First-principles data

CaCu (R-3m) | rev-vdW-DF2 | formation energy per atom: -0.13 eV/atom
As2 Ir1 La1 (R3̄m) | DFT (r2SCAN) (remark: without LO-TO splitting) | highest Γ-point phonon frequency: 215 cm-1
Cu1 Ni2 Pd1 Sc4 (R3̄m), +4.5% shear strain between [0001] and [1-100] | r2SCAN-L | electronic density of states near the Fermi level (within about 0.2 eV): 0.681 states/eV per atom
In1 Mg4 Sn1 (P4/mmm) | PET-MAD-S 1.6 (machine-learned potential) (remark: without LO-TO splitting) | highest Γ-point phonon frequency: 259 cm-1
Mg5 O6 Zn1 (P3̄m1), +1.5% biaxial strain in the (0001) plane | hybrid DFT (HSE06) | calculated VBM–CBM gap: 5.22 eV
Mg1 O1 Sr3 (Pm3̄m) | DFT (r2SCAN) | V/N: 30.0 Å³ per atom
As1 Bi3 Nb3 Ta1 (Pmm2), +2.4% uniaxial strain along [010], other dimensions held | DFT (r2SCAN) (remark: without LO-TO splitting) | highest Γ-point phonon frequency: 232 cm-1
bixbyite In₂O₃ (Ia3̄), +3% biaxial strain in the (111) plane | DFT (r2SCAN) (remark: without LO-TO splitting) | highest Γ-point phonon frequency: 617 cm-1; vs experiment: unstrained In2O3 (cubic bixbyite, Ia-3): highest zone-centre phonon 628 cm⁻¹ (powder, 300 K, Raman scattering)
Ni4 Ta1 (I4/m) | DFT (PBEsol) | lowest zone-center optical phonon frequency (negative if imaginary): 167.9 cm-1
Mg3 Se4 Zn1 (P4̄3m) | DFT (r2SCAN) | hole eff. mass (directional harmonic avg.): 0.488 m₀
I2 Rb1 Tl1 (R3m) | DFT (r2SCAN) | calculated VBM–CBM gap: 3.33 eV
Cs2 F5 Ga1 (P4/mmm) | HISS | calculated minimum direct band gap: 8.906 eV | hole eff. mass (directional harmonic avg.): 3.630 m₀ | arithmetic mean of the Voigt and Reuss shear moduli: 13.79 GPa | Hill Young's modulus E_H: 34.89 GPa | elastic stiffness coefficient c11: 42.07 GPa | elastic stiffness coefficient c12: 5.48 GPa
N2 Sn1 Zn1 (R3̄m) | PET-OMAD-S+D3(BJ) (machine-learned potential) | formation energy per atom: 0.03 eV/atom
CaRhMnSi2 (I-4m2) | DFT (r2SCAN) (remark: without LO-TO splitting) | highest Γ-point phonon frequency: 356 cm-1
Cl3 Mn1 Na1 (R3̄), +3% biaxial strain in the (11-20) plane | hybrid DFT (HSE06) | maximum local spin moment: 4.628 μB | strain energy E_s: 5.617 meV per atom | mean in-plane stress σ_∥ (positive = tensile): 1.212 GPa
La6 S1 Sb3 Se2 (C2/m), +3% uniaxial strain along [010], other dimensions held | CHGNet 0.3.0 (machine-learned potential) (remark: without LO-TO splitting) | highest Γ-point phonon frequency: 172 cm-1
Al3 Cu6 Mo2 Ta1 (Cmmm) | EAM (force field) (remark: doubtful: it relaxed to a cell whose proportions differ from the given one's by over 8%) | V/N: 14.3 Å³ per atom
Ag1 O2 Sc1 (P6₃/mmc), -1% biaxial strain in the (0001) plane | DFT (PBEsol) | electron effective mass: 0.57 m₀
Al1 O6 Sc1 Y2 (C2/m) | r2SCAN+D3(BJ)-ATM | formation energy per atom: -3.74 eV/atom
Ge3 Si2 (R3̄m), +3% biaxial strain in the (0001) plane | SCAN | calculated VBM–CBM gap: 0.24 eV; vs experiment: Si0.4Ge0.6 (alloy, amorphous): optical gap 1.41 eV (film, hydrogenated alloy)
Ga1 In3 Mg2 O8 (R3̄m), -1.2% biaxial strain in the (11-20) plane | DFT (PBEsol) | strain energy E_s: 2.812 meV per atom | mean in-plane stress σ_∥ (positive = tensile): -3.078 GPa
Ru1 Ta2 (P3̄m1) | MS0 | V/N: 16.0 Å³ per atom
K3 Na1 Te2 (P4̄m2) | DFT (PBEsol) | low-frequency dielectric constant: 7.3
Ba2 Cu1 O3 (Immm), +0.75% biaxial strain in the (001) plane | DFT (r2SCAN) | calculated VBM–CBM gap: 0.00 eV
Br4 Ca1 Cl2 Li2 Mg1 (P1), +1% uniaxial strain along [010] | DFT (PBEsol) | V/N: 24.1 Å³ per atom
Ca2ZnO3 (Immm), on the lattice of Sr2ZnO3 | SevenNet-l3i5 (machine-learned potential) (remark: without LO-TO splitting) | highest Γ-point phonon frequency: 503 cm-1
Hg1 Pb1 Se2 (P4̄m2), +3% biaxial strain in the (110) plane | mBEEF | V/N: 34.9 Å³ per atom
Br2 Cd1 Cl2 K2 (C2/m), -0.75% biaxial strain in the (001) plane | LAK | calculated minimum direct band gap: 4.356 eV
Sn1 Zr2 (P6₃/mmc) | DFT (r2SCAN) (remark: doubtful) | intrinsic resistivity at 300 K: 48.0 micro-ohm cm
TlAlS2 (I-4m2) | hybrid DFT (HSE06) | calculated minimum direct band gap: 2.932 eV
Ca2 Cu4 Se1 Te3 (Cm), at 1.5 GPa | hybrid DFT (HSE06) | lowest zone-center optical phonon frequency (negative if imaginary): 40.31 cm-1
Ag1 S1 Sb1 (C2/m), at 1.5 GPa | SCAN+rVV10 | V/N: 22.6 Å³ per atom